{"compound": "cubic PbTlI3", "space_group": "Pm-3m", "system": "in the unit cell of CsPbI3", "method": "PBE0", "calculated smallest direct gap [eV]": 2.705, "measured": "unstrained PbTlI3 (Cmcm): band gap 2.3 eV"}
{"compound": "hexagonal ScInO3", "space_group": "P63/mmc", "method": "HSE06", "calculated smallest direct gap [eV]": 3.946}
{"compound": "hexagonal HfSiC2", "space_group": "P63mc", "method": "PBE", "calculated smallest direct gap [eV]": 1.165}
{"compound": "monoclinic SnO2", "space_group": "C2/c", "method": "LDA", "remark": "doubtful: it relaxed to a cell whose proportions differ from the given one's by over 8%", "calculated smallest direct gap [eV]": 0.998, "measured": "SnO2 (P42/mnm): optical gap 3.63 eV (powder, diffuse reflectance)"}